rhombohedral Zn3MgSe4 (space group R3m) / LDA / volume per atom: 22.8 Å³/atom
A15 Ta3Si / optB88-vdW / volume per atom: 16.8 Å³/atom
rhombohedral SnPb3O6 (space group R-3), uniaxial strain ∥ [11-20]: +2% / r2SCAN+rVV10 / volume per atom: 14.3 Å³/atom
Cs2Cd2F4BrCl (space group I4mm) / WC / volume per atom: 25.3 Å³/atom
tetragonal MoNbTiSi (space group P4mm) / r²SCAN / volume per atom: 15.7 Å³/atom
monoclinic GaCaH5 (space group P21), biaxially strained by +3% in the (001) plane / HSE / volume per atom: 11.1 Å³/atom
tetragonal HfS (hafnium monosulfide) (space group I41md) / GGA-PBEsol / volume per atom: 16.6 Å³/atom
monoclinic PdGeS4 (space group P2/m) / optPBE-vdW / volume per atom: 20.7 Å³/atom
CaAl2O4 (space group P21/m) / optB86b-vdW / volume per atom: 10.4 Å³/atom; vs measured: CaAl2O4 (P21/c): volume 12.76 Å³/atom (diffraction)
cubic SnSTe (space group F-43m) / GGA-PBEsol / volume per atom: 27.9 Å³/atom
rhombohedral ZnNa3F6 (space group R3) / r²SCAN / volume per atom: 12.7 Å³/atom
orthorhombic InAuNi (space group Imma), uniaxial strain ∥ [010]: +1% / MACE-MPA-0 (machine-learned potential) / volume per atom: 19.0 Å³/atom